| compound | symmetry | system | theory | remark | result | measured |
|---|---|---|---|---|---|---|
| gallium arsenide | P63/mmc | - | GGA-PBEsol | - | V/N 18.9 A^3/atom | GaAs (F-43m): volume = 22.59 Å³/atom (diffraction) |
| GaAlB2N4 | Amm2 | +2% uniaxial strain parallel to [001] | GGA-PBEsol | without LO-TO splitting | highest optical phonon frequency at Γ 934 cm-1 | - |
| Zn2NbVO7 | Ima2 | - | PBE+U | - | formation energy -2.22 eV atom⁻¹ | - |
| InBPAs | R3m | - | PET-OMat-S+D3(BJ) (machine-learned potential) | without LO-TO splitting | highest optical phonon frequency at Γ 708 cm-1 | - |
| RuMo | P4/mmm | fixed TaRu cell | GGA-PBE | - | N(E) within ~0.2 eV of E_F 1.670 states/eV per atom; avg. Fermi velocity v_F 3.839 10⁵ m/s | - |
| Au3CsPCl | P3m1 | - | GGA-PBE | doubtful | relative permittivity ε_r (electronic contribution, averaged over directions) 8.857 | - |
| Rb2TeF6 | Fm-3m | - | GGA-PBEsol | without LO-TO splitting | highest optical phonon frequency at Γ 513 cm-1 | - |
| L12 FePd3 | Pm-3m | - | WC | - | V/N 14.2 A^3/atom | - |
| ordered FeSe0.5Te0.5 | P-6m2 | - | GGA-PBE | - | formation energy 0.04 eV atom⁻¹ | - |
| Pb2Cs2Cl3Br3 | P4mm | - | HSE06@PBE | - | computed E_g^dir 2.325 eV | CsPbBr1.5Cl1.5 (alloy, Pnma): band gap = 2.72 eV |
| PtSiCSn | R3m | - | rev-vdW-DF2 | - | V/N 15.4 A^3/atom | - |
| ordered Ba0.75Sr0.25Te | Pm-3m | -2% uniaxial strain parallel to [110] | HSE06@PBE | - | computed bandgap 2.09 eV | - |
| ordered W0.25Mo0.75O3 | Pm | under biaxial strain of -0.75% in the (001) plane | rev-vdW-DF2 | - | V/N 12.7 A^3/atom | - |
| nickel monosilicide | P213 | fixed RuSi cell | GGA-PBE | - | N(E) within ~0.2 eV of E_F 0.410 states/eV per atom; Voigt–Reuss–Hill shear modulus 25.23 GPa; E_VRH 62.32 GPa; C11 53.30 GPa; C12 32.14 GPa; C44 44.55 GPa | NiSi (Pnma): Young's modulus = 132 GPa (average for polycrystalline thin film) |
| silica | P6522 | - | BKS (force field) | - | V/N 18.1 A^3/atom | SiO2 (P3221): volume = 12.57 Å³/atom (diffraction) |
| HfZrO4 | P-4m2 | -0.75% biaxial strain in the (001) plane | HSE06@PBE | - | computed bandgap 6.32 eV | - |
| BeSiCSe | - | ultrathin sheet | GGA-PBE | doubtful | electron affinity χ 4.30 eV | - |
| hcp gadolinium | - | - | GGA-PBE | - | ρ_calc 7.793 g/cm3; mean nearest-neighbour (NN) spacing 3.594 Å; unit-cell parameter a 3.644 Å; cell length c 5.828 Å; ⟨d_NN⟩ (Gd site, 12-fold coordination) 3.619 Å | density = 7.898 g/cm³ (hcp, 298 K, X-ray), a = 3.634, c = 5.781 Å (α, hP2, 298 K) |
| SnTiSr2O6 | I4/m | pressure: 2.5 GPa | GGA-PBE | - | computed bandgap 3.19 eV | - |
| Ta2Re2SeTe7 | P3m1 | - | rVV10 | - | computed bandgap 0.00 eV | - |
| Ru4SiGe3 | R3 | - | SevenNet-l3i5 (machine-learned potential) | - | min. optical phonon freq. at Γ (imag. as negative) 93.10 cm-1 | - |
| CuAgB2H8 | P3m1 | - | GGA-PBEsol | - | V/N 8.9 A^3/atom | - |
| ilmenite-type zinc metastannate | - | under biaxial strain of +2% in the (0001) plane | GGA-PBEsol | - | hole eff. mass (directional harmonic avg.) 3.155 m_0; elastic strain energy 9.448 meV per atom; average of the two in-plane principal stresses (tension taken as positive) 6.694 GPa | - |
| ordered PbGe0.5Si2.5 | Cm | - | PBE+rVV10L | doubtful | N(E) within ~0.2 eV of E_F 0.099 states/eV per atom | - |